LiYCl2 (P63/mmc) by r²SCAN+rVV10 (remark: without LO-TO splitting) -> maximum zone-center phonon frequency (no LO-TO splitting) 388 cm^-1
KCdCO3F (#187) by r2SCAN meta-GGA (remark: without LO-TO splitting) -> maximum zone-center phonon frequency (no LO-TO splitting) 1469 cm^-1; vs lab value: highest zone-centre phonon = 1432 cm⁻¹ (powder, FTIR absorption in KBr)
ZrV2O6I2 (P-3m1) by r2SCAN meta-GGA (remark: without LO-TO splitting) -> maximum zone-center phonon frequency (no LO-TO splitting) 1021 cm^-1
NaCa4B3O9 (#40) by r2SCAN meta-GGA (remark: without LO-TO splitting) -> maximum zone-center phonon frequency (no LO-TO splitting) 1316 cm^-1
LiAlBF7 (#146) by r²SCAN+rVV10 (remark: without LO-TO splitting) -> maximum zone-center phonon frequency (no LO-TO splitting) 1146 cm^-1
vanadium oxide (V2O5) (#33) by r2SCAN meta-GGA (remark: without LO-TO splitting) -> maximum zone-center phonon frequency (no LO-TO splitting) 1046 cm^-1; vs lab value: V2O5 (layered V2O5 (PDF 41-1426), Pmmn): highest zone-centre phonon = 996 cm⁻¹ (powder, operando Raman spectroscopy)
löllingite-type RuAs2 by r2SCAN meta-GGA (remark: without LO-TO splitting) -> maximum zone-center phonon frequency (no LO-TO splitting) 303 cm^-1
ZrNBr (#166) by r²SCAN+rVV10 (remark: without LO-TO splitting) -> maximum zone-center phonon frequency (no LO-TO splitting) 620 cm^-1
geikielite (TiMgO3) (#148) by r2SCAN meta-GGA (remark: without LO-TO splitting) -> maximum zone-center phonon frequency (no LO-TO splitting) 717 cm^-1; vs lab value: highest zone-centre phonon = 714 cm⁻¹ (powder, 293 K, Raman spectroscopy)
NaClO3 (#198) by r2SCAN meta-GGA (remark: without LO-TO splitting) -> maximum zone-center phonon frequency (no LO-TO splitting) 992 cm^-1; vs lab value: highest zone-centre phonon = 984 cm⁻¹ (Raman)
indium titanium niobium nitride (InTiNbN4) (#46) by DFT (PBEsol) (remark: without LO-TO splitting) -> maximum zone-center phonon frequency (no LO-TO splitting) 801 cm^-1
gallium telluride (Ga2Te5) (#87) by r²SCAN+rVV10 (remark: without LO-TO splitting) -> maximum zone-center phonon frequency (no LO-TO splitting) 235 cm^-1
titanium oxide (TiO2) (#10) by r2SCAN meta-GGA (remark: without LO-TO splitting) -> maximum zone-center phonon frequency (no LO-TO splitting) 876 cm^-1; vs lab value: TiO2 (P42/mnm): highest zone-centre phonon = 828 cm⁻¹ (300 K, polarised Raman)
lithium radium fluoride (LiRaF3) (#194) by r2SCAN meta-GGA (remark: without LO-TO splitting) -> maximum zone-center phonon frequency (no LO-TO splitting) 492 cm^-1
iron phosphide (FeP4) (#14) by r2SCAN meta-GGA (remark: without LO-TO splitting) -> maximum zone-center phonon frequency (no LO-TO splitting) 529 cm^-1
cesium lithium silver telluride (Cs3LiAg2Te3) (#63) by r²SCAN+rVV10 (remark: without LO-TO splitting) -> maximum zone-center phonon frequency (no LO-TO splitting) 339 cm^-1
lead iodide (PbI2) (#137) by r²SCAN+rVV10 (remark: without LO-TO splitting) -> maximum zone-center phonon frequency (no LO-TO splitting) 103 cm^-1; vs lab value: PbI2 (P-3m1): highest zone-centre phonon = 93.97 cm⁻¹ (film, Raman spectroscopy)
calcium indium nitride (Ca3In2N4) (#15) by r2SCAN meta-GGA (remark: without LO-TO splitting) -> maximum zone-center phonon frequency (no LO-TO splitting) 629 cm^-1
RhSbTe (#29) by r2SCAN meta-GGA (remark: without LO-TO splitting) -> maximum zone-center phonon frequency (no LO-TO splitting) 220 cm^-1
KScSe2 (R-3m) by r2SCAN meta-GGA (remark: without LO-TO splitting) -> maximum zone-center phonon frequency (no LO-TO splitting) 279 cm^-1
ZnBa2I2Cl4 (#42) by r²SCAN+rVV10 (remark: without LO-TO splitting) -> maximum zone-center phonon frequency (no LO-TO splitting) 363 cm^-1
Ta3Rb4SbO12 (#166) by r2SCAN meta-GGA (remark: without LO-TO splitting) -> maximum zone-center phonon frequency (no LO-TO splitting) 853 cm^-1
zircon VScO4 by r²SCAN+rVV10 (remark: without LO-TO splitting) -> maximum zone-center phonon frequency (no LO-TO splitting) 945 cm^-1; vs lab value: highest zone-centre phonon = 914.2 cm⁻¹ (powder, Raman)
B2O3 (#5) by r²SCAN+rVV10 (remark: without LO-TO splitting) -> maximum zone-center phonon frequency (no LO-TO splitting) 1533 cm^-1